Calculated properties

In2O3 (P63/mmc)
functional: r2SCAN meta-GGA
cell volume per atom: 13.4 A^3/atom
measured: In2O3 (R-3c): volume = 12.61 Å³/atom (diffraction)

Y2TiAlN (P4/mmm)
functional: r2SCAN meta-GGA
⟨q_Bader⟩(Y): 1.52 e
⟨q_Bader⟩(Ti): 0.86 e
⟨q_Bader⟩(Al): -1.87 e
⟨q_Bader⟩(N): -2.02 e

NiAgAl2 (P4/mmm)
functional: r2SCAN meta-GGA
volume-normalized absorption cross section of a small nanosphere in water (400–700 nm): 16 μm²/μm³
volume-normalized absorption cross section of a small nanosphere in water (700–1350 nm): 7.1 μm²/μm³

C12H8CaN2O6 (P21/c)
functional: r²SCAN+rVV10 shifted to the HSE06 gap
direct absorption edge (α = 1 μm⁻¹): 3.87 eV
calculated onset energy in excess of the band gap Eg: 0.00 eV
direct absorption edge (α = 10 μm⁻¹): 4.03 eV
α_dir(589 nm): 0.00 per μm
ideal solar cell efficiency for a 0.5 μm thick absorber with direct absorption only: 0.1 %

C4H8BF4N5 (P-1)
functional: r²SCAN+rVV10 shifted to the HSE06 gap
principal refractive index at 589 nm (48° from b): 1.42
principal refractive index at 589 nm (axis inclined 15° to c): 1.64
refractive index at 589 nm for light polarized at 32° to a: 1.79

Na2CeHfSe4 (P2/m)
functional: r²SCAN+rVV10
avg. Bader vol. (Na): 9.4 Å³
avg. Bader vol. (Ce): 20.8 Å³
avg. Bader vol. (Hf): 14.7 Å³
avg. Bader vol. (Se): 35.4 Å³

Pu2P3N7 (P2_12_12)
functional: HSE06 hybrid DFT
calculated smallest direct band-gap energy Eg,dir: 2.79 eV

Ti4RuRh3 (P4/mmm)
functional: r2SCAN meta-GGA
CIELAB lightness L*: 74
colour parameter a*: 1
b* value: -4
C*ab: 4